With DFT (PBEsol), we obtain for rock-salt LiCl [Fm-3m, no. 225] (biaxial ε$_∥$ = -2%, (110) plane) a total energy per atom referenced to zero strain of 3.559 meV per atom and a mean in-plane stress σ$_∥$ (positive = tensile) of -1.643 GPa.
Calculations on ordered HgS$_{0.25}$Se$_{0.25}$Te$_{0.5}$ [Pm, no. 6] with r²SCAN+rVV10 (remark: doubtful: it includes the strain energy of another functional's geometry) yield a formation energy of -0.15 eV/atom.
With r2SCAN meta-GGA, we obtain for NiTmO$_3$ [Pnma, no. 62] (remark: 4f levels left out) a computed lowest unoccupied minus highest occupied band energy on the Brillouin-zone sampling grid (can exceed the band gap, 0 if smaller than 0.1 eV) of 0.00 eV.
Calculations on RbCsFCl [P4mm, no. 99] with DFT (PBE) yield a G$_{VRH}$ of 5.75 GPa, a modulus of elasticity (Hill average) of 15.10 GPa, a C$_{11}$ of 25.93 GPa, a C$_{12}$ of 12.07 GPa and a C$_{13}$ of 8.54 GPa.
Calculations on SnTiBa$_2$O$_6$ [Pmm2, no. 25] with DFT (PBE) yield an average volume per atom of 14.1 Å³/atom.
Calculations on SbB$_2$N$_3$ [P-6m2, no. 187] with rev-vdW-DF2 yield a density of 4.936 g/cm³, an avg. NN distance r$_{NN}$ of 1.755 Å, a lattice parameter a of 3.193 Å, a lattice parameter c of 14.13 Å and a mean distance between the antimony site and the 3 closest atoms of 1.843 Å.
In experiments on Si3N4 (Fd-3m) at ambient pressure, the band gap is 5.05 eV. Calculations on beta-Si$_3$N$_4$ (20 GPa) with DFT (PBE) yield a computed minimum vertical band gap of 4.689 eV.
Calculations on BeLiP [P4/nmm, no. 129] (biaxial ε$_∥$ = +0.5%, (001) plane) with PET-OMAD-S (machine-learned potential) yield a total energy per atom referenced to zero strain of 0.323 meV per atom and a mean in-plane stress σ$_∥$ (positive = tensile) of 0.805 GPa.
In experiments on LuTaO4 (P2/c), the volume is 11.92 Å³/atom (diffraction). With DFT (PBEsol), we obtain for LuTaO4 [P2/c] (remark: doubtful: it relaxed to a cell whose proportions differ from the given one's by over 8%) an average volume per atom of 11.5 Å³/atom.
As measured, unstrained MoN (P63mc) has a band gap of 0 eV (a metal, no gap). With WC, we obtain for WC-type MoN [P-6m2] (+3% biaxial strain in the (0001) plane) a computed E$_g$ of 0.00 eV.
With DFT (PBE), we obtain for SnTiCaSrO$_6$ [I-4, no. 82] (biaxial ε$_∥$ = -1%, (100) plane) (remark: doubtful) a harmonic average of the effective mass of holes over crystal directions of 2.039 m_e.
Experimentally, InAs (F-43m) has a volume of 27.79 Å³/atom (diffraction). Calculations on wurtzite InAs with PET-MAD-S 1.6 (machine-learned potential) yield an average volume per atom of 28.4 Å³/atom.
With DFT-LDA, we obtain for Si$_3$As$_4$ [P-43m, no. 215] a harmonic average of the effective mass of holes over crystal directions of 0.319 m_e, a G$_{VRH}$ of 40.11 GPa, a modulus of elasticity (Hill average) of 99.58 GPa, a C$_{11}$ of 103.8 GPa and a C$_{12}$ of 44.43 GPa.
Calculations on MgLa2ZrO6 [P21/c] (+1.5% uniaxial strain along [100]) with DFT (PBEsol) yield a lattice parameter a of 5.720 Å, a cell parameter along the b axis of 5.733 Å, a lattice parameter c of 9.813 Å, a density of 6.194 g/cm³, an avg. NN distance r$_{NN}$ of 2.148 Å and a minimum distance from Zr to its nearest neighbors of 2.086 Å.
Calculations on TiSnSrBaO$_6$ [Pmmm, no. 47] with PBE0 yield a computed minimum vertical band gap of 5.157 eV.
With DFT (PBEsol), we obtain for Co$_{11}$Rh [Pmm2, no. 25] (5 GPa) a DOS near E$_F$ (about ±0.4 eV) of 1.073 states/eV per atom, a spin polarization around the Fermi energy of -29.79 % and a max. atomic spin moment m$_s$ of 1.639 Bohr magnetons.
Calculations on In2GaP3 [P3m1] with WC yield a computed E$_g$ of 0.33 eV.
Calculations on W$_3$NbS$_8$ [P-6m2, no. 187] (biaxially strained by -3% in the (0001) plane, cell otherwise fixed) with GFN1-xTB (tight binding) yield a DOS near E$_F$ (about ±0.4 eV) of 0.264 states/eV per atom, a total energy per atom referenced to zero strain of 21.82 meV per atom and a mean in-plane stress σ$_∥$ (positive = tensile) of -7.432 GPa.
With r2SCAN meta-GGA, we obtain for Bi3AsSeTe5 [Cm] (remark: doubtful) a harmonic average of the effective mass of holes over crystal directions of 0.305 m_e.
In experiments on unstrained WO3 (phase not stated), the band gap is 2.8 eV (indirect, approximate). With vdW-DF, we obtain for tetragonal WO$_3$ [P4/ncc, no. 130] (biaxial ε$_∥$ = +1.5%, (100) plane) a computed E$_g$ of 0.51 eV.
In experiments on unstrained Rh2MgO4 (Fd-3m), the volume is 11.08 Å³/atom (diffraction). Calculations on spinel Rh$_2$MgO$_4$ [Fd-3m, no. 227] (ε_[001] = -3%, uniaxial) with PET-OMat-S (machine-learned potential) yield an average volume per atom of 11.4 Å³/atom.
When AlP (F-43m) is measured, the band gap is 2.43 eV (zincblende, 300 K, indirect). Calculations on zinc-blende AlP [F-43m, no. 216] with DFT-LDA yield a computed E$_g$ of 1.46 eV.
With DFT (PBE), we obtain for AlGa$_5$N$_6$ [Cm, no. 8] (biaxial ε$_∥$ = -3%, (001) plane) an average volume per atom of 11.1 Å³/atom.
Experiment gives unstrained TiO2 (P42/mnm) a volume of 10.40 Å³/atom (diffraction). Calculations on rutile TiO$_2$ [P4$_2$/mnm, no. 136] (biaxial ε$_∥$ = -3%, (110) plane) with PET-MAD-S 1.6 (machine-learned potential) yield an average volume per atom of 9.9 Å³/atom.
Calculations on VMo$_2$WS$_8$ [Pmm2, no. 25] (biaxial ε$_∥$ = -1.5%, (100) plane) with PBE+D3(BJ) yield an average volume per atom of 16.6 Å³/atom.
With PET-OMAD-S (machine-learned potential), we obtain for Ni$_2$Ge [P6$_3$/mmc, no. 194] (ε_[0001] = +3%, uniaxial) a total energy per atom referenced to zero strain of 6.753 meV per atom and a uniaxial stress σ (positive in tension) of 6.053 GPa.
With r2SCAN meta-GGA, we obtain for TiGeN$_2$O [Cc, no. 9] an average volume per atom of 15.4 Å³/atom.
Experimentally, unstrained C (diamond, Fd-3m) has a highest zone-centre phonon of 1331 cm⁻¹ (Raman). Calculations on cubic diamond (C) (biaxial ε$_∥$ = +2%, (110) plane) with PBEsol+D3(BJ) (remark: without LO-TO splitting) yield an ω$_{max}$(Γ) of 1302 1/cm.
With DFT (PBE), we obtain for ZnBeO$_2$ [P3m1, no. 156] (biaxial ε$_∥$ = +0.75%, (0001) plane) an average volume per atom of 9.7 Å³/atom.
With DFT (PBE), we obtain for TaPbO$_3$ [Pm-3m, no. 221] a formation energy of -2.03 eV/atom.
Experimentally, In (I4/mmm) has a volume of 26.02 Å³/atom (diffraction). With r2SCAN meta-GGA, we obtain for In [I4$_1$/amd, no. 141] an average volume per atom of 27.4 Å³/atom.
With GW (G₀W₀@PBEsol), we obtain for BeCdNI [P3m1] (at 5 GPa) a computed minimum vertical band gap of 1.547 eV.